DFT results

ordered Hf0.5Zr0.5O2 (Pmmn), -0.5% uniaxial strain parallel to [100] | LDA | lattice constant a 3.527 Å | lattice constant b 3.555 Å | lattice constant c 10.19 Å | density 8.671 g/cm³ | mean distance to the nearest neighbour 2.061 Å | shortest distance from Zr to its first shell of neighbours 2.065 Å
delta-molybdenum mononitride (P63mc), biaxially strained by -0.5% in the (0001) plane | PBE | lattice constant a 5.724 Å | lattice constant c 5.677 Å | density 9.066 g/cm³ | mean distance to the nearest neighbour 2.146 Å | shortest distance from N to its first shell of neighbours 2.130 Å | longest distance from N to its first shell of neighbours 2.226 Å [experimental value: unstrained MoN (hexagonal): density = 9.18 g/cm³ (theoretical density); unstrained MoN (hexagonal, P63mc): a = 5.725, c = 5.608 Å (superstructure cell with doubled axes)]
Ni6CoMn (P4/mmm) | PBEsol | lattice constant a 3.486 Å | lattice constant c 7.003 Å | density 9.095 g/cm³ | mean distance to the nearest neighbour 2.448 Å | shortest distance from Mn to its first shell of neighbours 2.465 Å | longest distance from Mn to its first shell of neighbours 2.498 Å
ordered Sn0.125Si0.875 (Pm) | PBE | lattice constant a 7.934 Å | lattice constant b 3.963 Å | lattice constant c 11.90 Å | density 2.966 g/cm³ | mean distance to the nearest neighbour 2.394 Å | β of the conventional cell 109.4 °
BiSb (bismuth antimonide) (R3m) | PBEsol | lattice constant a 4.425 Å | lattice constant c 11.34 Å | density 8.566 g/cm³ | mean distance to the nearest neighbour 3.004 Å [experimental value: BiSb (R-3m): density = 8.392 g/cm³ (284.15 K, specific gravity of Bi-Sb alloy)]
BiSbTe3 (R3m), under 1.5 GPa | PBE+D3(BJ) | lattice constant a 4.288 Å | lattice constant c 29.52 Å | density 7.562 g/cm³ | mean distance to the nearest neighbour 3.044 Å | shortest distance from Bi to its first shell of neighbours 3.049 Å | longest distance from Bi to its first shell of neighbours 3.201 Å
ordered FeGa1.5Al1.5 (P2/m), biaxially strained by +1.5% in the (001) plane | PBE | lattice constant a 6.370 Å | lattice constant b 6.578 Å | lattice constant c 6.221 Å | density 5.119 g/cm³ | mean distance to the nearest neighbour 2.389 Å | shortest distance from Fe to its first shell of neighbours 2.357 Å
SnGeSSe (Pmc21), +1.5% uniaxial strain parallel to [001] | rev-vdW-DF2 | lattice constant a 3.955 Å | lattice constant b 4.306 Å | lattice constant c 11.36 Å | density 5.190 g/cm³ | mean distance to the nearest neighbour 2.535 Å | shortest distance from Sn to its first shell of neighbours 2.697 Å
K2NiF4 (potassium tetrafluoronickelate) (I4/mmm) | PBEsol | lattice constant a 3.983 Å | lattice constant c 12.96 Å | density 3.437 g/cm³ | mean distance to the nearest neighbour 2.169 Å | shortest distance from Ni to its first shell of neighbours 1.989 Å | longest distance from Ni to its first shell of neighbours 1.992 Å [experimental value: a = 4.013, c = 13.088 Å (diffraction)]
Au4Li12SO11 (Amm2) | PBEsol | lattice constant a 3.665 Å | lattice constant b 12.96 Å | lattice constant c 13.09 Å | density 5.763 g/cm³ | mean distance to the nearest neighbour 1.947 Å
SnGe3SSe3 (Pm), +3.6% uniaxial strain parallel to [010] | rev-vdW-DF2 | lattice constant a 4.291 Å | lattice constant b 4.045 Å | density 5.232 g/cm³ | mean distance to the nearest neighbour 2.569 Å | shortest distance from Ge to its first shell of neighbours 2.398 Å | longest distance from Ge to its first shell of neighbours 2.648 Å
Ni5Ba2Ge4 (C2/m), biaxially strained by -0.8% in the (010) plane | r2SCAN | lattice constant a 12.37 Å | lattice constant b 4.046 Å | lattice constant c 9.463 Å | density 6.854 g/cm³ | mean distance to the nearest neighbour 2.491 Å | shortest distance from Ba to its first shell of neighbours 3.359 Å [experimental value: Ni5Ba2Ge4 (C2/m): a = 12.523, b = 4.056, c = 9.503 Å (on the paper's own axes)]
LuAlO3 (LuAP) (P63/mmc) | r2SCAN | lattice constant a 3.369 Å | lattice constant c 11.48 Å | density 7.353 g/cm³ | mean distance to the nearest neighbour 1.925 Å [experimental value: a = 3.614, c = 10.5 Å; LuAlO3 (perovskite, Pnma): density = 8.3 g/cm³ (single crystal, Ce-activated)]
GeBiSbTe4, freestanding sheet | PBE | lattice constant a 4.323 Å | mean distance to the nearest neighbour 3.025 Å | height between the outermost atoms 10.97 Å
HfTi3O8 (Pmmm), +1.6% uniaxial strain along [010] | r2SCAN | lattice constant a 3.016 Å | lattice constant b 6.678 Å | lattice constant c 6.604 Å | density 5.618 g/cm³ | mean distance to the nearest neighbour 1.977 Å | shortest distance from Ti to its first shell of neighbours 1.950 Å
T-lanthanum cuprate (I4/mmm), biaxially strained by +1.2% in the (110) plane | PBEsol | lattice constant a 3.759 Å | lattice constant c 13.21 Å | density 7.218 g/cm³ | mean distance to the nearest neighbour 2.135 Å | shortest distance from Cu to its first shell of neighbours 1.879 Å | longest distance from Cu to its first shell of neighbours 1.879 Å [experimental value: unstrained La2CuO4 (Cmce): density = 7.03 g/cm³ (single crystal, annealed in N2); unstrained La2CuO4 (tetragonal, I4/mmm): a = 3.814, c = 13.15 Å (tetragonal approximation of orthorhombic structure)]